Calculated properties

optB88-vdW predicts that AuInTe2 in P1, No. 1 has a mean electron effective mass of 0.33 electron masses.

DFT-r2SCAN predicts that Mg2Hg2S2SeTe in Cm, No. 8 has a mean distance from Hg to its 4 nearest neighbours of 2.659 Å and a mean distance from Mg to its 4 nearest neighbours of 2.583 Å.

DFT-PBEsol predicts that ZrPd2O6 in P-31m (+0.5% uniaxial strain along [1-100]) (remark: without LO-TO splitting) has a highest zone-center phonon frequency of 715 cm⁻¹.

GAM predicts that Y2CuSn in P4/mmm, No. 123 (in the Y2AgSn lattice) (remark: doubtful: it relaxed to a cell whose proportions differ from the given one's by over 8%) has a density of states within about 0.2 eV of the Fermi level of 0.833 states/eV per atom, a mean Fermi velocity of 3.263 10⁵ m/s, a Drude plasma energy (mean over directions) of 3.459 eV, a Drude plasma energy (in the basal plane) of 3.572 eV, a Drude plasma energy (along c) of 3.223 eV and a resistivity times mean free path, ρλ (mean over directions) of 17.20 10⁻¹⁶ Ω m².

DFT-PBEsol gives Sn3Pb3Si2 in P3m1, No. 156 (+0.5% biaxial strain parallel to (0001)) (remark: without LO-TO splitting) a highest zone-center phonon frequency of 399 cm⁻¹.

PET-MAD-S 1.6 (machine-learned potential) gives CaLaCuGa in F-43m, No. 216 a lowest optical phonon at the zone centre (negative if imaginary) of 37.87 cm⁻¹.

MACE-MPA-0 (machine-learned potential) gives Ba3Ca5Cd2 in P1 a transverse speed of sound in a polycrystal of 1.665 km/s and an elastic Debye temperature of 157.8 K.

PBEsol+DMFT gives TaWV2P4 in Fmm2, No. 42 a largest lasting moment of a d shell in the paramagnet of 0.168 μB, a largest instantaneous moment of a d shell of 1.832 μB and a mass enhancement of the quasiparticles of 1.168.

DFT-PBEsol gives Hf2NbVN2 in Pm, No. 6 a longitudinal speed of sound in a polycrystal of 5.931 km/s, a transverse speed of sound in a polycrystal of 3.337 km/s and an elastic Debye temperature of 466.9 K.

PBEsol on HSE06 bands + SOC gives Al3NAs2 in I-4m2 an electron mobility at 300 K (mean over directions) of 1415 cm²/(V s), an electron mobility at 300 K (in the basal plane) of 1174 cm²/(V s), an electron mobility at 300 K (along c) of 1898 cm²/(V s), an electron mobility at 300 K (along the stress) of 1174 cm²/(V s), an electron mobility at 300 K (across the stress, on average) of 1536 cm²/(V s) and a hole mobility at 300 K (mean over directions) of 231.6 cm²/(V s).

PET-OMAD-S+D3(BJ) (machine-learned potential) predicts that ordered Ge0.125Si0.875C in P-4m2, No. 115 has a volume of 10.3 Å³ per atom.

DFT-PBEsol gives SrCaLi in P4/nmm, No. 129 a lowest optical phonon at the zone centre (negative if imaginary) of 61.87 cm⁻¹.

r2SCAN+D3(BJ) gives LaFBr2 in P63/mmc, No. 194 (+1.5% axial strain along [11-20] at fixed cross-section) a lowest optical phonon at the zone centre (negative if imaginary) of 16.45 cm⁻¹.

OFR2 predicts that A-type lanthanum sesquioxide has a volume of 16.0 Å³ per atom. Measurements on La2O3 (Ia-3) find a volume of 18.62 Å³/atom (diffraction).

DFT-HSE06 gives AuLiCuPSe4 in I-4, No. 82 a volume of 22.3 Å³ per atom.

DFT-PBEsol gives Si4C3Ge in P-43m, No. 215 (+1.5% biaxial strain parallel to (001)) a volume of 12.8 Å³ per atom.